We ran PBE on orthorhombic Cd3F2Br3Cl in Fmm2 and found that its average volume per atom is 31 Å³/atom. When tetragonal Sn3PbSe2S2 in P4/mmm is calculated with r2SCAN, the average volume per atom is 26 Å³/atom. When Si3N4 (P63/m) is measured, the volume is 10.39 Å³/atom (200 K, diffraction). We ran PBEsol on beta-trisilicon tetranitride in P63/m and found that its average volume per atom is 11 Å³/atom. We ran PBEsol on GaVC2 in R3m and found that its average volume per atom is 12 Å³/atom. When rhombohedral Ti3Nb3Bi2 in R32 is calculated with PBEsol, the average volume per atom is 18 Å³/atom. We ran PBE on Al4P3N in P-43m and found that its average volume per atom is 18 Å³/atom. In the lab, CsCl (Fm-3m) shows a volume of 43.24 Å³/atom (diffraction). When rock-salt CsCl in Fm-3m is calculated with PBEsol, the average volume per atom is 41 Å³/atom. We ran PET-MAD-S 1.6 (machine-learned potential) on orthorhombic ordered Hf0.25Ti0.75 in Pmmm and found that its average volume per atom is 19 Å³/atom. Experimentally, SiH (P-3m1) has a volume of 17.15 Å³/atom (diffraction). We ran LDA on trigonal SiH in P-3m1 and found that its average volume per atom is 15 Å³/atom. Measurements on NaRhO2 (R-3m) find a volume of 10.75 Å³/atom (diffraction). When NaRhO2 in R-3m is calculated with PBEsol, the average volume per atom is 11 Å³/atom. In the lab, GeO2 (P42/mnm) shows a volume of 9.26 Å³/atom (diffraction). We ran PBE on rhombohedral germanium(IV) oxide in R32 and found that its average volume per atom is 20 Å³/atom. When monoclinic MgCdZn6O8 in Cm is calculated with SevenNet-0 (machine-learned potential), the average volume per atom is 13 Å³/atom. When monoclinic ordered Sc0.6In0.4N in C2/m is calculated with r2SCAN, the average volume per atom is 12 Å³/atom. When tetragonal ordered Si0.5Ge2.5C in P-42m is calculated with PBEsol, the average volume per atom is 17 Å³/atom. Experiment gives CuGaO2 (R-3m) a volume of 11.32 Å³/atom (diffraction). We ran r2SCAN on 3R-copper(I) gallium oxide and found that its average volume per atom is 11 Å³/atom. When GaTeCl (Pnnm) is measured, the volume is 28.80 Å³/atom (diffraction). When GaTeCl in Pnnm is calculated with SevenNet-l3i5+D3(BJ) (machine-learned potential), the average volume per atom is 29 Å³/atom.